Computed values

[r2SCAN] tungsten dinitride (#227), +4.5% uniaxial strain along [001]: E_strained − E_unstrained = 9.946 meV per atom, uniaxial stress (+ tensile, − compressive) = 2.918 GPa
[PBEsol] Ge₅Si (#156), +1% biaxial strain in the (0001) plane: unit cell dimension a = 4.031 Å, c lattice constant = 9.722 Å, crystallographic density Dx = 4.749 g/cm3, mean NN distance = 2.441 Å, shortest Si–neighbor distance in the first coordination shell = 2.407 Å, longest Si–neighbour distance in the first coordination sphere = 2.447 Å
[AM05] SiC (R-3m), +0.8% uniaxial strain along [11-20]: E_strained − E_unstrained = 0.948 meV per atom, uniaxial stress (+ tensile, − compressive) = 3.448 GPa
[PBE] gallium selenide, nanosheet: IP = 5.83 eV
[r²SCANh] VAsO5 (P-1): theoretical electronic band gap = 2.47 eV
[HSE06@PBE] lithium hexafluorophosphate (#148), +1% biaxial strain in the (0001) plane: theoretical smallest valence-to-conduction band gap at the same k-point = 10.03 eV
[PBE] intermetallic InGa₂Bi₃ (#156), +1.6% biaxial strain in the (0001) plane: density of states N(E) averaged over approximately EF ± 0.2 eV = 0.135 states/eV per atom, E_strained − E_unstrained = 3.564 meV per atom, half-trace of the in-plane stress tensor (compression negative) = 1.038 GPa
[PBE+U] CdBeF₄ (cadmium beryllium fluoride) (#65): electron effective mass m* = 0.52 mₑ
[PBE] Mg5S2Se2Te (R3m): theoretical smallest valence-to-conduction band gap at the same k-point = 1.340 eV
[PBE] LaMn₂Si₂ (lanthanum manganese silicide) (#139): density of states N(E) averaged over approximately EF ± 0.2 eV = 0.616 states/eV per atom, spin polarisation near the Fermi level = -14.24 %, max. atomic spin moment ms = 1.936 μ_B, intraband plasma frequency ωp (isotropic average) = 3.257 eV, ωp (basal plane) = 2.627 eV, intraband plasma energy for polarisation parallel to the c axis = 4.244 eV [experimental value: ordered moment 2.74 μB (for Mn, 4.2 K, neutron powder diffraction)]
[PBE] Pb₂HfTiO₆ (lead hafnium titanium oxide) (#99), started as P4mm: formation enthalpy = -2.46 eV atom⁻¹
[PBE] nickel monosilicide (#59), -0.75% biaxial strain in the (001) plane: unit cell dimension a = 3.009 Å, unit cell dimension b = 3.246 Å, c lattice constant = 4.741 Å, crystallographic density Dx = 6.223 g/cm3, mean NN distance = 2.365 Å, shortest Ni–neighbor distance in the first coordination shell = 2.365 Å [experimental value: NiSi (Pmmn): a = 3.021 Å (synchrotron powder XRD, on the paper's own axes); unstrained NiSi (orthorhombic, Pnma): density 5.92 g/cm³ (theoretical density)]
[PBE] GeSi₄ (#160), +2% uniaxial strain along [0001], other dimensions held: mean NN distance = 2.396 Å, shortest Ge–neighbor distance in the first coordination shell = 2.412 Å, longest Ge–neighbour distance in the first coordination sphere = 2.460 Å
[PBE] HgMnS2 (Cm), -0.8% biaxial strain in the (001) plane: unit cell dimension a = 6.914 Å, unit cell dimension b = 4.058 Å, c lattice constant = 6.746 Å, crystallographic density Dx = 5.609 g/cm3, mean NN distance = 2.428 Å, shortest S–neighbor distance in the first coordination shell = 2.377 Å
[vdW-DF] TiWO₅ (titanium tungsten oxide) (#38): theoretical electronic band gap = 0.00 eV
[PBE] CdMnS₂ (cadmium manganese sulfide) (#12), +1% biaxial strain in the (001) plane: unit cell dimension a = 6.591 Å, unit cell dimension b = 3.788 Å, c lattice constant = 6.227 Å, crystallographic density Dx = 4.944 g/cm3, mean NN distance = 2.648 Å, shortest Cd–neighbor distance in the first coordination shell = 2.759 Å